DFT results

[r2SCAN+rVV10] tantalum disulfide (space group R3̄m): volume = 19.7 Å³ per atom; vs experiment: TaS2 (Fmm2): volume 35.06 Å³/atom (diffraction)
[r²SCAN] TiP-type hafnium phosphide: volume = 18.0 Å³ per atom
[PBE+D3(BJ)] 1T-hafnium diselenide: volume = 24.2 Å³ per atom
[SevenNet-0 (machine-learned potential)] tetragonal silicon disulfide (space group I4̄2d): volume = 23.2 Å³ per atom; vs experiment: volume 21.34 Å³/atom (diffraction)
[GGA-PBEsol] zirconia (space group Pnma): volume = 11.8 Å³ per atom; vs experiment: ZrO2 (P21/c): volume 11.73 Å³/atom (298 K, diffraction)
[GGA-PBEsol] B2 PdAl (space group Pm-3m): volume = 14.1 Å³ per atom
[GGA-PBEsol] ScAgCdAl (space group F4̄3m): volume = 18.3 Å³ per atom
[GGA-PBE] NaY₂ScS₄ (space group C2/m): volume = 20.5 Å³ per atom
[GGA-PBEsol] Mg₂Cd₂SeS₃ (space group Cm): volume = 24.5 Å³ per atom
[GGA-PBE] MnP-type nickel germanide: volume = 13.7 Å³ per atom; vs experiment: volume 13.40 Å³/atom (diffraction)
[MACE-MPA-0 (machine-learned potential)] TiVSi4 (space group F222): volume = 13.2 Å³ per atom
[r²SCAN] TaNbO₅ (space group Pmc2₁): volume = 17.2 Å³ per atom